Computed values

formula; symmetry; system; experiment; method; remark; result
tetragonal LiMnSbO4; #95; -; -; PBE+U; -; "lattice parameter a 6.250 Å; lattice parameter c 8.723 Å"
orthorhombic Mg3PAs; #25; under biaxial strain of -1.5% in the (010) plane; -; DFT (PBEsol); -; "lattice parameter a 4.168 Å; b lattice parameter 4.370 Å; lattice parameter c 6.106 Å; density 2.670 g/cm3; mean nearest-neighbour distance 2.589 Å; shortest As–neighbor distance in the first coordination shell 2.639 Å"
tetragonal Sr2PbTiO6; #99; -; -; DFT (PBEsol); -; "lattice parameter a 3.929 Å; lattice parameter c 9.107 Å; density 6.218 g/cm3; mean nearest-neighbour distance 2.094 Å; shortest O–neighbor distance in the first coordination shell 1.746 Å; largest O–ligand distance in the first coordination shell 2.102 Å"
Ga5P2As3; Imm2; -; -; DFT (PBEsol); -; "lattice parameter a 3.941 Å; b lattice parameter 19.69 Å; lattice parameter c 5.564 Å; density 4.887 g/cm3; mean nearest-neighbour distance 2.385 Å; shortest Ga–neighbor distance in the first coordination shell 2.356 Å"
monoclinic dimercury sulfate; #13; under biaxial strain of -3% in the (001) plane; Hg2SO4 (P2/c): a = 6.277, b = 4.429, c = 8.36 Å (single crystal, 295 K, single-crystal X-ray diffraction, on the paper's own axes); r2SCAN+D3(BJ); -; "lattice parameter a 6.147 Å; b lattice parameter 4.262 Å; lattice parameter c 8.718 Å; density 7.249 g/cm3; mean nearest-neighbour distance 1.679 Å; shortest O–neighbor distance in the first coordination shell 1.455 Å"
TiNbMo2; Imm2; -; -; r2SCAN meta-GGA; -; "lattice parameter a 3.188 Å; b lattice parameter 4.451 Å; lattice parameter c 9.203 Å; density 8.462 g/cm3; mean nearest-neighbour distance 2.710 Å; shortest Ti–neighbor distance in the first coordination shell 2.740 Å"
InGa3Te2Se2; P3m1; at 1 GPa; -; PBE+D3(BJ); -; "lattice parameter a 3.969 Å; lattice parameter c 16.11 Å; density 5.570 g/cm3; mean nearest-neighbour distance 2.569 Å; shortest Ga–neighbor distance in the first coordination shell 2.443 Å; largest Ga–ligand distance in the first coordination shell 2.643 Å"
monoclinic CdMnTe2; #8; -; -; DFT (PBEsol); -; "lattice parameter a 7.699 Å; b lattice parameter 4.513 Å; lattice parameter c 7.739 Å; density 5.531 g/cm3; mean nearest-neighbour distance 2.704 Å; β angle of the conventional unit cell 109.4 °"
trigonal YSc2N3; #164; -; -; DFT (PBEsol); -; "lattice parameter a 3.256 Å; lattice parameter c 7.974 Å; density 5.008 g/cm3; mean nearest-neighbour distance 2.287 Å"
trigonal HfZrNbN3; #164; under biaxial strain of -1.5% in the (0001) plane; -; DFT (PBEsol); -; "lattice parameter a 3.120 Å; lattice parameter c 15.68 Å; density 10.16 g/cm3; mean nearest-neighbour distance 2.209 Å; shortest N–neighbor distance in the first coordination shell 2.193 Å; largest N–ligand distance in the first coordination shell 2.272 Å"
rhombohedral PbSnSeTe; #160; -; -; DFT (PBEsol); -; "lattice parameter a 4.380 Å; lattice parameter c 21.45 Å; density 7.444 g/cm3; mean nearest-neighbour distance 3.046 Å; shortest Pb–neighbor distance in the first coordination shell 3.076 Å; largest Pb–ligand distance in the first coordination shell 3.192 Å"
rhombohedral Sr11Eu3Sn3As12; #146; -; -; PBE+U; -; "lattice parameter a 13.18 Å; lattice parameter c 17.43 Å"
cubic cesium titanium(IV) chloride; #225; P = 2 GPa; Cs2TiCl6 (Fm-3m) at ambient pressure: a = 10.24 Å, density 3.28 g/cm³ (298 K); r2SCAN meta-GGA; -; "lattice parameter a 9.947 Å; density 3.552 g/cm3; mean nearest-neighbour distance 2.607 Å; shortest Cs–neighbor distance in the first coordination shell 3.520 Å; largest Cs–ligand distance in the first coordination shell 3.520 Å; relative change in volume ΔV/V_0 -10.31 %"
trigonal CaAl2Si2; #164; under biaxial strain of +3% in the (0001) plane; unstrained CaAl2Si2 (trigonal CaAl2Si2-type, P-3m1): a = 4.137, c = 7.131 Å (298 K, single crystal X-ray diffraction); DFT (PBE); -; "lattice parameter a 4.283 Å; lattice parameter c 6.955 Å; density 2.258 g/cm3; mean nearest-neighbour distance 2.671 Å; shortest Si–neighbor distance in the first coordination shell 2.568 Å; largest Si–ligand distance in the first coordination shell 2.587 Å"
orthorhombic copper iron tin sulphide; #42; under biaxial strain of +3% in the (001) plane; unstrained Cu2FeSnS4 (stannite, I-42m): density 4.4 g/cm³ (mineral specific gravity); DFT (PBE); -; "lattice parameter a 7.960 Å; b lattice parameter 7.969 Å; lattice parameter c 10.33 Å; density 4.359 g/cm3; mean nearest-neighbour distance 2.342 Å; shortest Fe–neighbor distance in the first coordination shell 2.309 Å"
monoclinic Au5Cu3Sn8; #12; under biaxial strain of -0.75% in the (001) plane; -; r2SCAN meta-GGA; -; "lattice parameter a 12.91 Å; b lattice parameter 4.261 Å; lattice parameter c 13.10 Å; density 10.44 g/cm3; mean nearest-neighbour distance 2.689 Å; shortest Cu–neighbor distance in the first coordination shell 2.602 Å"
orthorhombic ZnGeO2; #36; -; -; rev-vdW-DF2; -; "lattice parameter a 4.299 Å; b lattice parameter 4.757 Å; lattice parameter c 9.316 Å; density 5.927 g/cm3; mean nearest-neighbour distance 1.910 Å; shortest Ge–neighbor distance in the first coordination shell 1.858 Å"
tetragonal ZnIn2; #140; +1.6% uniaxial strain parallel to [001]; -; DFT (PBE); -; "lattice parameter a 7.002 Å; lattice parameter c 5.666 Å; density 7.054 g/cm3; mean nearest-neighbour distance 2.943 Å; shortest In–neighbor distance in the first coordination shell 2.998 Å; largest In–ligand distance in the first coordination shell 3.737 Å"
alpha-chromium sesquioxide; -; -; a = 4.954, c = 13.584 Å (eskolaite, α-Al2O3 type, 299 K, X-ray diffraction), density 5.21 g/cm³ (corundum); DFT (PBEsol); -; "lattice parameter a 4.853 Å; lattice parameter c 13.75 Å; density 5.399 g/cm3; mean nearest-neighbour distance 1.942 Å"
In3PAsSb; Cm; -; -; DFT (PBE); -; "lattice parameter a 23.00 Å; b lattice parameter 4.428 Å; lattice parameter c 7.682 Å; density 5.150 g/cm3; mean nearest-neighbour distance 2.655 Å; β angle of the conventional unit cell 109.4 °"
Rh2O3(III)-type diindium trioxide; -; under biaxial strain of +1.5% in the (001) plane; unstrained In2O3 (bcc, Ia-3): density 7.18 g/cm³; DFT (PBE); -; "lattice parameter a 5.672 Å; b lattice parameter 5.865 Å; lattice parameter c 15.93 Å; density 6.958 g/cm3; mean nearest-neighbour distance 2.163 Å; shortest O–neighbor distance in the first coordination shell 2.150 Å"
orthorhombic AgAuTe; #63; -; -; DFT (PBEsol); doubtful; lattice parameter a 4.400 Å
orthorhombic barium diiodide; -; -; a = 8.922, b = 5.304, c = 10.695 Å (quoted from Brackett et al., on the paper's own axes), density 5.1 g/cm³ (298 K); PBE+D3(BJ); -; "lattice parameter a 8.821 Å; b lattice parameter 5.277 Å; lattice parameter c 10.65 Å; density 5.239 g/cm3; mean nearest-neighbour distance 3.495 Å; shortest interatomic distance involving Ba 3.434 Å"
MgCdSn2O6; Pmn21; -1.5% biaxial strain in the (001) plane; -; DFT (PBEsol); -; "lattice parameter a 7.713 Å; b lattice parameter 5.442 Å; lattice parameter c 5.445 Å; density 6.831 g/cm3; mean nearest-neighbour distance 2.071 Å; shortest O–neighbor distance in the first coordination shell 2.044 Å"